{"formula": "Ag2AlGe3Sn3", "sg": "Pmma", "xc": "DFT (r2SCAN)", "average volume per atom [Å3/atom]": 24.8}
{"formula": "CdS7Ti2Y2", "sg": "C2/m", "xc": "DFT (PBEsol)", "average volume per atom [Å3/atom]": 19.1}
{"formula": "Zn2GeO3", "sg": "Fm-3c", "xc": "DFT (r2SCAN)", "average volume per atom [Å3/atom]": 13.0}
{"formula": "AuCrS2", "sg": "P63/mmc", "xc": "DFT (r2SCAN)", "average volume per atom [Å3/atom]": 19.3, "expt.": "AuCrS2 (R3m): volume = 18.78 Å³/atom (diffraction)"}
{"formula": "O4Sn2Ti", "sg": "P42/mbc", "case": "treated as non-magnetic", "xc": "r²SCAN+rVV10", "average volume per atom [Å3/atom]": 15.2}
{"formula": "CrFeLaMnN4", "sg": "P31", "xc": "DFT (r2SCAN)", "average volume per atom [Å3/atom]": 12.7}
{"formula": "Al2Te5", "sg": "C2/m", "xc": "r²SCAN+rVV10", "average volume per atom [Å3/atom]": 32.5}
{"formula": "N2O7Pt", "sg": "P21/c", "xc": "r²SCAN+rVV10", "average volume per atom [Å3/atom]": 12.1}
{"formula": "Co2Ni2S7Se", "sg": "P1", "xc": "DFT (r2SCAN)", "average volume per atom [Å3/atom]": 15.1}
{"formula": "In3N", "sg": "Cmc21", "xc": "DFT (r2SCAN)", "average volume per atom [Å3/atom]": 21.8}
{"formula": "Ge3Ir4", "sg": "Cmcm", "xc": "DFT (r2SCAN)", "average volume per atom [Å3/atom]": 15.9}
{"formula": "Ir2MoO7", "sg": "P21", "xc": "r²SCAN+rVV10", "average volume per atom [Å3/atom]": 11.0}